Crystal, Space group, System, Method, Remark, Result, measured
CaO6Sc2Si, No. 9, -, HSE06+BSE, -, Eb^exc of the direct-exciton ground state 1.290 eV; energy of the first bright exciton 5.004 eV; refractive index at λ = 589 nm from the Bethe–Salpeter equation 1.908, -
Ba2LaNbO6, C2/m, +1.5% uniaxial strain along [010], HSE06+BSE, doubtful, Eb^exc of the direct-exciton ground state 0.623 eV; refractive index at λ = 589 nm from the Bethe–Salpeter equation 2.231, -
F6H8N2Ti, No. 164, P = 2 GPa, HSE06+BSE, -, Eb^exc of the direct-exciton ground state 3.386 eV; energy of the first bright exciton 4.913 eV; strong-absorption onset (α = 10 μm⁻¹) 4.848 eV; spectral reflectance at 589 nm 5.591 %; refractive index n (λ = 589 nm) 1.619, -
C7H9N, No. 15, P = 3 GPa, HSE06+BSE, -, Eb^exc of the direct-exciton ground state 2.145 eV; energy of the first bright exciton 3.841 eV; refractive index at λ = 589 nm from the Bethe–Salpeter equation 1.934, -
anatase TiO2, I41/amd, -, HSE06+BSE, -, Eb^exc of the direct-exciton ground state 0.332 eV; energy of the first bright exciton 3.681 eV; refractive index at λ = 589 nm from the Bethe–Salpeter equation 2.544, "refractive index = 2.5 (anatase, visible light, approximate average value); TiO2 (I41/amd): exciton binding = 0.18 eV (for the direct exciton, relative to the direct gap, at 20 K, by photoemission and ellipsometry, on an n-doped single crystal)"
iodine pentafluoride, No. 36, ε_biax = +2% in the (001) plane, HSE06+BSE, -, Eb^exc of the direct-exciton ground state 2.975 eV; energy of the first bright exciton 3.627 eV; refractive index at λ = 589 nm from the Bethe–Salpeter equation 1.597, -
AlKO4Si, No. 82, -, HSE06+BSE, -, Eb^exc of the direct-exciton ground state 1.114 eV; spectral reflectance at 589 nm 5.337 %; refractive index n (λ = 589 nm) 1.601, "AlKO4Si (kalsilite, P63): refractive index = 1.54 (at 589 nm, anisotropic crystal)"
F5GaSr, No. 71, -, HSE06+BSE, -, Eb^exc of the direct-exciton ground state 2.098 eV; energy of the first bright exciton 6.415 eV; refractive index at λ = 589 nm from the Bethe–Salpeter equation 1.484, -
BaSr3O8, Fmmm, -2% uniaxial strain along [001], G0W0+BSE, -, Eb^exc of the direct-exciton ground state 1.938 eV; refractive index at λ = 589 nm from the Bethe–Salpeter equation 1.719, -
C5H8F4N2O, C2/c, +0.75% biaxial strain in the (001) plane, HSE06+BSE, -, Eb^exc of the direct-exciton ground state 3.236 eV; refractive index at λ = 589 nm from the Bethe–Salpeter equation 1.610, -
CH3F2NOS, No. 2, -, HSE06+BSE, -, Eb^exc of the direct-exciton ground state 3.072 eV; energy of the first bright exciton 5.319 eV; refractive index at λ = 589 nm from the Bethe–Salpeter equation 1.580, -
CdCl6Si, No. 148, -, HSE06+BSE, -, Eb^exc of the direct-exciton ground state 0.615 eV; refractive index at λ = 589 nm from the Bethe–Salpeter equation 2.109, -
zirconium molybdate, No. 164, +2% [1-100] uniaxial strain, HSE06+BSE, -, Eb^exc of the direct-exciton ground state 1.232 eV; energy of the first bright exciton 3.670 eV; refractive index at λ = 589 nm from the Bethe–Salpeter equation 2.108, -
scheelite-type hafnium germanate, -, -, HSE06+BSE, -, Eb^exc of the direct-exciton ground state 0.446 eV; energy of the first bright exciton 5.930 eV; refractive index at λ = 589 nm from the Bethe–Salpeter equation 2.106, -
Ag2Rb2Se4Zr, No. 21, -, HSE06+BSE, -, Eb^exc of the direct-exciton ground state 0.440 eV, -
mercury(II) cyanamide, No. 14, -, HSE06+BSE, -, Eb^exc of the direct-exciton ground state 0.508 eV; refractive index at λ = 589 nm from the Bethe–Salpeter equation 2.333, -
thortveitite (Sc2Si2O7), C2/m, -, HSE06+BSE, -, Eb^exc of the direct-exciton ground state 1.147 eV; energy of the first bright exciton 5.819 eV; refractive index at λ = 589 nm from the Bethe–Salpeter equation 1.877, "refractive index = 1.793 (thortveitite, single crystal, at 589 nm, middle principal value)"
barium hexafluorostannate, No. 225, ε_biax = -0.8% in the (111) plane, G0W0+BSE, -, Eb^exc of the direct-exciton ground state 3.328 eV; energy of the first bright exciton 7.895 eV; refractive index at λ = 589 nm from the Bethe–Salpeter equation 1.355, -
AsF3Ge3O4, No. 146, P = 4 GPa, HSE06+BSE, -, Eb^exc of the direct-exciton ground state 0.689 eV; energy of the first bright exciton 4.172 eV; refractive index at λ = 589 nm from the Bethe–Salpeter equation 2.166, -
BN, P-6m2, -, HSE06+BSE, -, Eb^exc of the direct-exciton ground state 0.655 eV; energy of the first bright exciton 5.144 eV; refractive index at λ = 589 nm from the Bethe–Salpeter equation 2.181, "BN (cubic, F-43m): refractive index = 2.12; BN (hBN, P63/mmc): exciton binding energy = 149 meV, or 0.149 eV (single crystal, optical absorption and cathodoluminescence)"
C4H12F4O2S2Pb2, No. 2, P = 4.5 GPa, HSE06+BSE, -, Eb^exc of the direct-exciton ground state 1.028 eV; energy of the first bright exciton 4.223 eV; refractive index at λ = 589 nm from the Bethe–Salpeter equation 1.960, -
RaBi2O6, P-31m, on the lattice of RaSb2O6, HSE06+BSE, -, Eb^exc of the direct-exciton ground state 0.590 eV; refractive index at λ = 589 nm from the Bethe–Salpeter equation 2.109, -
C2H4O2SSe, No. 7, -, HSE06+BSE, -, Eb^exc of the direct-exciton ground state 2.236 eV, -
AuF6GaNa2, No. 12, ε_biax = +0.5% in the (100) plane, HSE06+BSE, -, Eb^exc of the direct-exciton ground state 3.169 eV, -
GeO8P2Sr, No. 12, -, HSE06+BSE, -, Eb^exc of the direct-exciton ground state 1.413 eV; energy of the first bright exciton 5.789 eV; refractive index at λ = 589 nm from the Bethe–Salpeter equation 1.716, -
beta-beryllium nitride, -, ε_biax = +1.5% in the (0001) plane, HSE06+BSE, -, Eb^exc of the direct-exciton ground state 0.324 eV; energy of the first bright exciton 5.661 eV; refractive index at λ = 589 nm from the Bethe–Salpeter equation 2.227, -
GeLiNaO6Te, No. 146, ε_biax = -2% in the (0001) plane, G0W0+BSE, -, Eb^exc of the direct-exciton ground state 1.219 eV; energy of the first bright exciton 5.599 eV; refractive index at λ = 589 nm from the Bethe–Salpeter equation 1.778, -
zircon lutetium orthovanadate, -, +1% [110] uniaxial strain, HSE06+BSE, doubtful, Eb^exc of the direct-exciton ground state 1.062 eV; refractive index at λ = 589 nm from the Bethe–Salpeter equation 2.197, -
BaHfO8Sb2, No. 164, -, HSE06+BSE, -, Eb^exc of the direct-exciton ground state 1.278 eV; energy of the first bright exciton 3.014 eV; strong-absorption onset (α = 10 μm⁻¹) 2.923 eV; spectral reflectance at 589 nm 10.33 %; refractive index n (λ = 589 nm) 1.948, -
tetragonal strontium hafnate, -, "+1.5% uniaxial deformation along [110], cell otherwise fixed", HSE06+BSE, -, Eb^exc of the direct-exciton ground state 0.535 eV; refractive index at λ = 589 nm from the Bethe–Salpeter equation 2.132, -
Mg2O6SbY, No. 146, lattice parameters set to Mg2YBiO6 values, HSE06+BSE, -, Eb^exc of the direct-exciton ground state 0.947 eV; energy of the first bright exciton 4.508 eV; refractive index at λ = 589 nm from the Bethe–Salpeter equation 1.928, -
Na2S3Si, No. 12, -, HSE06+BSE, -, Eb^exc of the direct-exciton ground state 0.953 eV; refractive index at λ = 589 nm from the Bethe–Salpeter equation 2.173, -